First-principles data

[PET-OMat-S+D3(BJ) (machine-learned potential)] CCl2P2Sr2 (C2/m), -2% biaxial strain parallel to (001): atomic volume = 26.1 Å³/atom
[PBEsol] wurtzite cadmium telluride, uniaxial strain ε = -1% along [1-100]: atomic volume = 33.8 Å³/atom [expt.: unstrained CdTe (F-43m): volume 34.01 Å³/atom (diffraction)]
[PBE+D3(BJ)] SSeSn (Cm), +2.4% biaxial strain parallel to (100): atomic volume = 24.7 Å³/atom
[LDA] wurtzite cadmium selenide: atomic volume = 27.1 Å³/atom [expt.: volume 28.05 Å³/atom (diffraction)]
[PBE] Tm8NiTl3 intermetallic (P63mc): atomic volume = 26.4 Å³/atom
[rev-vdW-DF2] Al3B5N8 (Pmm2): atomic volume = 10.3 Å³/atom
[PBE] GeO6Si2 (C2): atomic volume = 13.6 Å³/atom
[PBEsol] MgCd2MnS4 (magnesium cadmium manganese sulfide) (Pm): atomic volume = 23.2 Å³/atom
[rSCAN] niobium: atomic volume = 17.9 Å³/atom [expt.: volume 18.07 Å³/atom (diffraction)]
[r2SCAN] vanadium dioxide (I4/mmm): atomic volume = 23.4 Å³/atom [expt.: VO2 (P21/c): volume 9.84 Å³/atom (diffraction)]
[rigid-ion Morse (force field)] MgZnO2 (magnesium zinc oxide) (R-3m), +0.75% biaxial strain parallel to (0001): atomic volume = 9.4 Å³/atom
[SevenNet-0 (machine-learned potential)] Mg4Ta2Se9 (magnesium tantalum selenide) (P-3c1): atomic volume = 23.5 Å³/atom
[SevenNet-l3i5 (machine-learned potential)] Ta3NbRu4 intermetallic (I4/mmm): atomic volume = 16.1 Å³/atom
[PBEsol] GaSeTeTl (P4mm), at p = 8 GPa: atomic volume = 21.5 Å³/atom
[r2SCAN] BaPbHf2O6 (barium lead hafnium oxide) (P4/mmm), -0.8% biaxial strain parallel to (001): atomic volume = 14.2 Å³/atom
[PET-OMat-S (machine-learned potential)] PtRu2GaAl2 intermetallic (Cmmm), at p = 2.5 GPa: atomic volume = 13.8 Å³/atom